{"formula": "beta-Si3N4", "sg": "P63/m", "case": "started as P63", "measured": "shear modulus = 123 GPa (β), Young's modulus = 310 GPa (ceramic, hot-pressed, >95% Si3N4), C11 = 433 GPa (single crystal, Brillouin scattering), C12 = 195 GPa (β, single crystal), C13 = 120 GPa (β, whiskers)", "xc": "GFN1-xTB (tight binding)", "Voigt–Reuss–Hill shear modulus [GPa]": 84.81, "VRH Young's modulus [GPa]": 222.7, "C11 [GPa]": 320.0, "C12 [GPa]": 159.0, "C13 [GPa]": 113.2}
{"formula": "aluminium nitride", "measured": "shear modulus = 127 GPa (ceramic, hot pressed, 1% porosity), Young's modulus = 310 GPa (hexagonal), C11 = 410.5 GPa (single crystal, 300 K), C12 = 149 GPa (wurtzite, 298 K), C13 = 99 GPa (wurtzite, 298 K), C33 = 388.5 GPa (single crystal, 300 K)", "xc": "PET-OMat-S (machine-learned potential)", "Voigt–Reuss–Hill shear modulus [GPa]": 123.1, "VRH Young's modulus [GPa]": 303.6, "C11 [GPa]": 375.5, "C12 [GPa]": 124.6, "C13 [GPa]": 85.71, "C33 [GPa]": 363.3}
{"formula": "Ru4GeSi3", "sg": "Pm", "xc": "PET-OMat-S (machine-learned potential)", "Voigt–Reuss–Hill shear modulus [GPa]": 96.97, "VRH Young's modulus [GPa]": 251.6, "Voigt-Reuss-Hill Poisson ratio ν_VRH": 0.297, "polycrystalline longitudinal sound velocity [km/s]": 6.351, "polycrystalline shear wave velocity [km/s]": 3.410, "θD from the mean sound velocity [K]": 470.7}
{"formula": "PbSrSn2O6", "sg": "Fm-3m", "xc": "MACE-MPA-0 (machine-learned potential)", "Voigt–Reuss–Hill shear modulus [GPa]": 78.87, "VRH Young's modulus [GPa]": 197.6, "C11 [GPa]": 250.7, "C12 [GPa]": 74.56, "C44 [GPa]": 73.29, "Voigt-Reuss-Hill Poisson ratio ν_VRH": 0.253}
{"formula": "InGa2Sb3", "sg": "P6_3mc", "xc": "GGA-PBE", "Voigt–Reuss–Hill shear modulus [GPa]": 23.09, "VRH Young's modulus [GPa]": 58.34, "C11 [GPa]": 72.80, "C12 [GPa]": 27.73, "C13 [GPa]": 19.77, "C33 [GPa]": 89.57}
{"formula": "Mn3Ga", "sg": "Pm-3n", "xc": "PET-OMat-S (machine-learned potential)", "Voigt–Reuss–Hill shear modulus [GPa]": 103.7, "VRH Young's modulus [GPa]": 260.2, "C11 [GPa]": 341.9, "C12 [GPa]": 94.08, "C44 [GPa]": 92.04, "Voigt-Reuss-Hill Poisson ratio ν_VRH": 0.255}
{"formula": "NaSbSe2", "sg": "R-3m", "xc": "WC", "Voigt–Reuss–Hill shear modulus [GPa]": 22.86, "VRH Young's modulus [GPa]": 57.29, "C11 [GPa]": 81.92, "C12 [GPa]": 23.14, "C13 [GPa]": 24.10}
{"formula": "Ba2LaAsO6", "sg": "Fm-3m", "xc": "SevenNet-0 (machine-learned potential)", "Voigt–Reuss–Hill shear modulus [GPa]": 57.59, "VRH Young's modulus [GPa]": 150.5, "Voigt-Reuss-Hill Poisson ratio ν_VRH": 0.307, "polycrystalline longitudinal sound velocity [km/s]": 5.708, "polycrystalline shear wave velocity [km/s]": 3.015, "θD from the mean sound velocity [K]": 404.0}
{"formula": "TaSiC2", "sg": "P6_3mc", "xc": "PET-OMat-S (machine-learned potential)", "Voigt–Reuss–Hill shear modulus [GPa]": 82.33, "VRH Young's modulus [GPa]": 215.8, "C11 [GPa]": 342.4, "C12 [GPa]": 122.2, "C13 [GPa]": 90.72, "C33 [GPa]": 419.9}
{"formula": "gallium monoarsenide", "sg": "P6_3mc", "case": "keeping the InAs lattice", "measured": "unstrained GaAs (F-43m): Young's modulus = 117 GPa; unstrained GaAs (phase not stated): shear modulus = 46.6 GPa (isotropic average)", "xc": "DFT-LDA", "remark": "doubtful", "Voigt–Reuss–Hill shear modulus [GPa]": 31.05, "VRH Young's modulus [GPa]": 62.62, "C11 [GPa]": 64.93, "C12 [GPa]": 2.44, "C13 [GPa]": -3.81, "C33 [GPa]": 71.53}
{"formula": "Pd3Ni4Ge4Si", "sg": "I4mm", "xc": "PET-OMat-S (machine-learned potential)", "Voigt–Reuss–Hill shear modulus [GPa]": 15.05, "VRH Young's modulus [GPa]": 43.60, "C11 [GPa]": 189.2, "C12 [GPa]": 108.0, "C13 [GPa]": 114.7, "C33 [GPa]": 240.6}
{"formula": "ScTaMo2", "sg": "P2/m", "xc": "PET-OMAD-S (machine-learned potential)", "Voigt–Reuss–Hill shear modulus [GPa]": 53.99, "VRH Young's modulus [GPa]": 146.0, "Voigt-Reuss-Hill Poisson ratio ν_VRH": 0.352, "polycrystalline longitudinal sound velocity [km/s]": 4.787, "polycrystalline shear wave velocity [km/s]": 2.286, "θD from the mean sound velocity [K]": 298.9}
{"formula": "AuCu3-type YIn3", "xc": "DFT-LDA", "Voigt–Reuss–Hill shear modulus [GPa]": 32.71, "VRH Young's modulus [GPa]": 84.73, "C11 [GPa]": 109.7, "C12 [GPa]": 48.67, "C44 [GPa]": 34.26, "Voigt-Reuss-Hill Poisson ratio ν_VRH": 0.295}
{"formula": "Mn3PdFe3", "sg": "R3", "xc": "PET-OMat-S (machine-learned potential)", "Voigt–Reuss–Hill shear modulus [GPa]": 58.49, "VRH Young's modulus [GPa]": 148.8, "C11 [GPa]": 218.2, "C12 [GPa]": 66.73, "C13 [GPa]": 40.35, "C33 [GPa]": 248.5}
{"formula": "cubic SnTiO3", "sg": "Pm-3m", "xc": "DFT-LDA", "Voigt–Reuss–Hill shear modulus [GPa]": 98.25, "VRH Young's modulus [GPa]": 254.2, "C11 [GPa]": 348.7, "C12 [GPa]": 133.2, "C44 [GPa]": 92.38}
{"formula": "In2Al3PSb4", "sg": "R3m", "xc": "PET-OMat-S (machine-learned potential)", "Voigt–Reuss–Hill shear modulus [GPa]": 22.89, "VRH Young's modulus [GPa]": 58.92, "C11 [GPa]": 78.52, "C12 [GPa]": 30.76, "C13 [GPa]": 26.01, "C33 [GPa]": 92.53}
{"formula": "WMoN2", "sg": "P-3m1", "xc": "PET-OMat-S (machine-learned potential)", "Voigt–Reuss–Hill shear modulus [GPa]": 221.9, "VRH Young's modulus [GPa]": 549.9, "C11 [GPa]": 567.3, "C12 [GPa]": 224.0, "C13 [GPa]": 216.1, "C33 [GPa]": 733.4}
{"formula": "SnSi3O8", "sg": "Immm", "xc": "SevenNet-l3i5 (machine-learned potential)", "Voigt–Reuss–Hill shear modulus [GPa]": 135.1, "VRH Young's modulus [GPa]": 339.0, "ω_max(Γ) of the simulation cell [cm⁻¹]": 903.0, "relative energy E_rel (reference: Cmmm ordering) [meV/atom]": 8.313}
{"formula": "IrAl", "sg": "Pm-3m", "case": "keeping the NiAl lattice", "xc": "DFT-LDA", "Voigt–Reuss–Hill shear modulus [GPa]": 190.9, "VRH Young's modulus [GPa]": 505.7, "C11 [GPa]": 665.1, "C12 [GPa]": 387.8, "C44 [GPa]": 236.4}
{"formula": "W5GeSi9", "sg": "Fmm2", "xc": "PET-MAD-S 1.6 (machine-learned potential)", "Voigt–Reuss–Hill shear modulus [GPa]": 172.3, "VRH Young's modulus [GPa]": 401.3}
{"formula": "ZnCoTe2", "sg": "Pmmm", "xc": "MACE-MPA-0 (machine-learned potential)", "Voigt–Reuss–Hill shear modulus [GPa]": 28.37, "VRH Young's modulus [GPa]": 73.51, "ω_max(Γ) of the simulation cell [cm⁻¹]": 148.2, "Voigt-Reuss-Hill Poisson ratio ν_VRH": 0.295, "polycrystalline longitudinal sound velocity [km/s]": 3.617, "polycrystalline shear wave velocity [km/s]": 1.949}
{"formula": "pyrite-type platinum diphosphide", "sg": "Pa-3", "xc": "GGA-PBE", "Voigt–Reuss–Hill shear modulus [GPa]": 117.9, "VRH Young's modulus [GPa]": 289.4, "C11 [GPa]": 396.2, "C12 [GPa]": 66.82, "C44 [GPa]": 94.05}
{"formula": "AuCuSn2", "sg": "P-6m2", "xc": "PET-OMat-S (machine-learned potential)", "Voigt–Reuss–Hill shear modulus [GPa]": 24.48, "VRH Young's modulus [GPa]": 65.89, "C11 [GPa]": 95.08, "C12 [GPa]": 59.82, "C13 [GPa]": 51.11, "C33 [GPa]": 130.5}
{"formula": "W2CoNiSi2", "sg": "R-3m", "xc": "SevenNet-l3i5 (machine-learned potential)", "Voigt–Reuss–Hill shear modulus [GPa]": 30.81, "VRH Young's modulus [GPa]": 87.00, "C11 [GPa]": 197.4, "C12 [GPa]": 167.6, "C13 [GPa]": 119.5, "C33 [GPa]": 272.4}